First-principles data

Crystal & Space group & System & expt. & Theory & Calculated smallest direct gap [eV] \\
\hline
WO$_3$ & Pm$\bar{3}$m & +2% biaxial strain in (110), no Poisson relaxation & unstrained WO3 (P21/c): smallest direct gap = 3.5 eV (direct optical gap, photoelectrochemical) & GW (G₀W₀@LDA) & 2.150 \\
Y$_2$ScAlN$_4$ & R$\bar{3}$m & ε$_{biax}$ = +1.5% in the (10$\bar{1}$0) plane & - & DFT-LDA & 1.117 \\
TiSi$_2$C$_3$ & P3m1 & - & - & DFT-LDA & 1.116 \\
YNbO$_4$ & P$\bar{4}$m2 & at a pressure of 6 GPa & YNbO4 (monoclinic fergusonite, C2/c) at ambient pressure: band gap = 4.55 eV (powder, UV-vis diffuse reflectance) & GW (G₀W₀@PBE) & 3.419 \\